First-principles data

Task: estimate the r2SCAN+rVV10 result for eriochalcite (H$_4$CuO$_2$Cl$_2$) (5 GPa).
Answer: maximum local spin moment 0.663 Bohr magnetons

Q: What does MACE-MPA-0 (machine-learned potential) give for the yttrium indium gallium oxide Y$_4$In$_3$GaO$_{12}$ (space group #2) (remark: without LO-TO splitting)?
A: The ω$_{max}$(Γ) is 609 cm-1.

Task: estimate the PET-OMat-S (machine-learned potential) result for the magnesium copper indium sulfide MgCu$_2$In$_2$S$_5$ (space group #9).
Answer: B$_0$ 62 GPa

Q: What does r2SCAN+D3(BJ)-ATM+SOC give for TaWSSe$_3$ (space group #164) (2 GPa)?
A: The volume per atom is 20.0 Å^3/atom.

Q: What does HISS give for the Ti-Nb-Mo-Ni compound Ti$_2$Nb$_2$MoNi (space group #99) ((110) in-plane biaxial strain of -3%)?
A: The calculated electronic band gap is 0.00 eV.

Q: What does PBEsol give for the Mg-Pd-Cu compound MgPd$_4$Cu$_4$ (space group #139)?
A: The formation energy is -0.21 eV atom⁻¹.

Q: What does r2SCAN give for YScTe (space group P4/nmm)?
A: The length of lattice vector a is 4.245 Å, the unit cell dimension c is 8.368 Å, the mass density is 5.758 g/cc and the mean distance to the closest neighbouring atom is 3.053 Å.

Q: What does r2SCAN give for the indium gallium aluminum arsenide InGa$_3$Al$_4$As$_8$ (space group #5) (4.5 GPa)?
A: The calculated minimum vertical band gap is 1.390 eV.

Task: estimate the BEEF-vdW result for the titanium manganese cobalt antimonide Ti$_2$MnCoSb$_2$ (space group #160).
Answer: net magnetic moment μ 0.32 μ_B/atom

Task: estimate the MS1 result for the Mn-Pd-Ni compound Mn$_2$PdNi$_6$ (space group #12).
Answer: N(E) within ~0.2 eV of E$_F$ 0.637 states/eV per atom, spin polarisation in the vicinity of the Fermi level -55.57 % and maximum local spin moment 3.722 Bohr magnetons

Task: estimate the r2SCAN50 result for the tin carbide SnC (space group #160).
Answer: calculated minimum vertical band gap 4.279 eV

Experiment gives unstrained LiNO3 (R-3c) a = 4.692, c = 15.22 Å and a density of 2.38 g/cm³ (given as specific gravity).
Task: estimate the PBEsol result for lithium nitrate (space group R-3c) (uniaxial [1-100] strain of +1.5%).
Answer: length of lattice vector a 4.737 Å, unit cell dimension c 14.85 Å, mass density 2.403 g/cc, mean distance to the closest neighbouring atom 1.433 Å, shortest center-to-vertex distance in the N coordination polyhedron 1.261 Å and largest N–ligand distance in the first coordination shell 1.261 Å

Q: What does WC give for the calcium nickel silicide CaNi$_3$Si$_2$ (space group #191)?
A: The calculated electronic band gap is 0.00 eV.

Task: estimate the PET-OMat-S (machine-learned potential) result for Ba$_3$AsClBr$_2$ (space group #123).
Answer: formation energy -2.01 eV atom⁻¹

Task: estimate the PBEsol result for hR24-WB$_3$.
Answer: N(E) within ~0.2 eV of E$_F$ 0.097 states/eV per atom

Task: estimate the MACE-MPA-0 (machine-learned potential) result for the nickel copper sulfide NiCu$_4$S$_5$ (space group #82).
Answer: formation energy -0.23 eV atom⁻¹

Q: What does r2SCAN give for the lanthanum nickel copper silicide La$_2$Ni$_4$CuSi$_3$ (space group #115) (under biaxial strain of -1.5% in the (110) plane, other dimensions fixed)?
A: The reflectivity R(λ = 589 nm) is 52.46 %, the refractive index n (λ = 589 nm) is 2.670, the absorption index k at 589 nm is 2.999, the refractive index n (λ = 193 nm) is 1.691 and the absorption index k at 193 nm is 2.013.

Task: estimate the HSE06 result for ordered Ru$_3$Al$_{2.5}$Ga$_{1.5}$ (space group #6).
Answer: N(E) within ~0.4 eV of E$_F$ 0.325 states/eV per atom

When V2MoO8 (Cmm2) is measured, the volume is 13.18 Å³/atom (diffraction).
Q: What does CHGNet 0.3.0 (machine-learned potential) give for the vanadium molybdenum oxide V$_2$MoO$_8$ (space group #35)?
A: The volume per atom is 13.7 Å^3/atom.

Q: What does PBEsol give for RbCdCl$_2$Br (space group #123)?
A: The calculated minimum vertical band gap is 1.980 eV.

Task: estimate the r2SCAN result for the calcium chloride CaCl$_2$ (space group #62).
Answer: B$_0$ 14 GPa

In the lab, YPt3 (Pm-3m) shows a volume of 16.93 Å³/atom (diffraction).
Task: estimate the LAK result for L12 YPt$_3$.
Answer: volume per atom 18.1 Å^3/atom

Experiment gives SrBr2 (P4/n) a volume of 32.08 Å³/atom (diffraction).
Task: estimate the rev-vdW-DF2 result for SrBr2 (space group R-3m).
Answer: volume per atom 36.3 Å^3/atom

Q: What does PBEsol give for the Ca-Au-Ni compound CaAu$_3$Ni$_2$ (space group #191) (lattice parameters set to BaAu$_3$Ni$_2$ values)?
A: The polycrystalline shear wave velocity is 1.900 km s⁻¹ and the Debye temperature from elastic constants is 239.2 K.

Task: estimate the PBEsol result for tetragonal scheelite BiVO4 (space group I41/a) (-2% uniaxial strain along [001]).
Answer: calculated electronic band gap 2.03 eV

Q: What does r2SCAN+rVV10+SOC give for C$_{10}$H$_{10}$F$_6$ClN$_2$P (space group #12)?
A: The formation energy is -0.72 eV atom⁻¹.

Q: What does rev-vdW-DF2 give for Sr2TeI2 (space group P-3m1)?
A: The formation energy is -1.93 eV atom⁻¹.

Task: estimate the HSE06 result for Cu2Co3PtAl2 (space group Pmmm) (on the lattice of Ir2Co3PtAl2).
Answer: N(E) within ~0.2 eV of E$_F$ 0.366 states/eV per atom, spin polarisation in the vicinity of the Fermi level -26.14 % and maximum local spin moment 2.015 Bohr magnetons

In experiments on unstrained Ni (Fm-3m), the volume is 10.94 Å³/atom (293 K, diffraction).
Task: estimate the MACE-MPA-0 (machine-learned potential) result for hcp Ni ((10$\bar{1}$0) in-plane biaxial strain of -3%).
Answer: volume per atom 10.5 Å^3/atom

Task: estimate the rVV10 result for C$_2$As$_2$F$_{12}$N$_2$Te$_4$ (space group #14) (2 GPa).
Answer: volume per atom 16.9 Å^3/atom

Task: estimate the r2SCAN result for Mo$_6$Co$_7$ mu phase (ε = +2.4% along [0001], all other strain components zero).
Answer: N(E) within ~0.4 eV of E$_F$ 1.102 states/eV per atom, spin polarisation in the vicinity of the Fermi level -22.78 %, maximum local spin moment 1.859 Bohr magnetons, energy difference ΔE with respect to the unstrained lattice 7.996 meV/atom and uniaxial tensile stress (negative in compression) 8.415 GPa

Q: What does r2SCAN+D3(BJ) give for HfSn$_3$S$_6$Te$_2$ (space group #156)?
A: The mass density is 5.466 g/cc, the mean distance to the closest neighbouring atom is 2.629 Å, the length of lattice vector a is 3.739 Å, the unit cell dimension c is 24.64 Å and the average of the 3 shortest interatomic distances from the Hf site is 2.520 Å.